Formula & Symmetry & Theory & Mean atomic volume [Å³/atom] & expt. \\
\hline
sodium triborate (NaB$_{3}$O$_{5}$) & C222$_{1}$ & r2SCAN+rVV10 & 9.5 & NaB3O5 (P21/c): volume = 11.12 Å³/atom (diffraction) \\
Co$_{4}$BP$_{3}$ & Pm & DFT (r2SCAN) & 10.4 & - \\
ordered Cd$_{0.2}$Zn$_{0.8}$ & P$\bar{3}$m1 & DFT (r2SCAN) & 16.4 & - \\
K2Ra2V3F12 & P-3m1 & r2SCAN+rVV10 & 14.7 & - \\